Simulation summary

HSE06 gives tetragonal Cd2ScGe (P4/mmm, tetragonal) (in the Mg2ScGe lattice) (remark: doubtful) a Fermi-surface average of v_F of 9.551 10⁵ m/s.
As measured, Co2N (Pnnm) has a volume of 9.52 Å³/atom (diffraction). PET-OMAD-S (machine-learned potential) gives orthorhombic Co2N (dicobalt nitride) (Pnnm, orthorhombic) a mean atomic volume of 8.8 Å³ per atom.